Ga3KP4Zn (space group P3m1, #156) by DFT-PBEsol => bulk modulus 59 GPa
ilmenite O3SnTi by DFT-r2SCAN => bulk modulus 32 GPa [experiment: bulk modulus 23 GPa (synchrotron powder diffraction in a diamond anvil cell to 19 GPa)]
F4N3Y5 (space group C2/m, #12) by r2SCAN+D4 => bulk modulus 123 GPa
CI2Zr2 (space group R-3m, #166) by r2SCAN+D4 => bulk modulus 45 GPa
RuSeTe (space group P213, #198) by r2SCAN+rVV10 => bulk modulus 137 GPa
Mg4N12P6Te (space group P1, #1) by DFT-r2SCAN => bulk modulus 110 GPa
C2Hf3N (space group Immm, #71) by DFT-r2SCAN => bulk modulus 259 GPa
Hf3Be4C5 (space group R-3m) by DFT-PBEsol => bulk modulus 230 GPa
magnesium thioaluminate (space group R-3m, #166) by r2SCAN+rVV10 => bulk modulus 43 GPa
disodium ditungstate (space group Cmce, #64) by DFT-r2SCAN => bulk modulus 52 GPa
Ca2O3Ti (space group Immm, #71) by DFT-r2SCAN => bulk modulus 120 GPa
AlGaO6Te (space group P42nm, #102) by DFT-r2SCAN => bulk modulus 221 GPa